First-principles data

r²SCAN predicts that Ni$_{3}$PtCr (C2/m, monoclinic) (remark: doubtful: a missing or small moment may come from starting with too little spin, or none) has a formation energy per atom of 0.03 eV atom⁻¹.
PET-MAD-S 1.6 (machine-learned potential) gives YAlSi (I41md) an atomic volume of 20.5 A^3/atom. When YAlSi (Cmcm) is measured, the volume is 19.57 Å³/atom (diffraction).
r2SCAN+D4 gives O substituting for F in Cs4HF3 (Pm-3m) (1 in 12) an energy of substitution of 4.09 eV.
GGA-PBEsol gives the point defect $\mathrm{Ta_{Sc}}$ (8-fold site) in AgPt$_{3}$Sc$_{4}$ (R-3m, rhombohedral) (1 in 16) a mean density of states in a window of roughly ±0.4 eV centred on E$_{F}$ of 0.735 states/eV per atom.
HSE gives SbAlTe3 (P-1) a calculated E$_{g}$^dir of 0.298 eV.
OFR2 predicts that the point defect $\mathrm{Sc_{Zr}}$ in MoZrSi$_{4}$C$_{6}$ (Pmm2, orthorhombic) (1 in 4) has a mean density of states in a window of roughly ±0.4 eV centred on E$_{F}$ of 0.205 states/eV per atom.
r²SCAN predicts that Sc substituting for Y (17-fold site) in YSi3 (I4/mmm) (1 in 8) has an energy of substitution of 0.54 eV.
HSEsol predicts that Zn$_{4}$HgTe$_{5}$ (100) (I-4m2, tetragonal) (4.4 Å film) has a CBM depth below vacuum of 3.12 eV.
r²SCAN gives AlAg$_{5}$ (10-10) (P-62m, hexagonal) (8.6 Å film) (remark: doubtful) a mean density of states in a window of roughly ±0.2 eV centred on E$_{F}$ of 0.367 states/eV per atom.
GGA-PBEsol gives Zn$_{3}$NiY (100) (P2$_{1}$/m, monoclinic) (12.1 Å film) an E$_{surf}$ of 1.14 J/m2.
GGA-PBEsol gives TiZr$_{2}$N$_{2}$ (C2/m, monoclinic) a Debye temperature (elastic) of 597.5 K.
r²SCAN predicts that a 2D slab of SnTeS$_{4}$ has a unit-cell parameter a of 3.735 Å, a cell parameter along the b axis of 6.514 Å and a distance between the outermost atomic planes of 3.034 Å.
r²SCAN gives CuSrO$_{4}$ (001) (P-1, triclinic) (6.1 Å film) a valence band maximum below the vacuum level of 5.02 eV.
vdW-DF gives the point defect $\mathrm{Ga_{Zn}}$ in ZnIrLa (P31m, trigonal) (1 in 9) a mean density of states in a window of roughly ±0.4 eV centred on E$_{F}$ of 0.511 states/eV per atom.
vdW-DF3-opt1 predicts that Sn$_{8}$Au$_{2}$NiCo (I4/mmm, tetragonal) has a mean density of states in a window of roughly ±0.4 eV centred on E$_{F}$ of 0.496 states/eV per atom.
r²SCAN predicts that the (100) surface of LuPd2Si (Pnma) (7.1 Å film) has an average nearest-neighbor distance of 2.530 Å, a geometric slab thickness excluding atomic radii of 5.810 Å and a min. internuclear distance of 2.392 Å.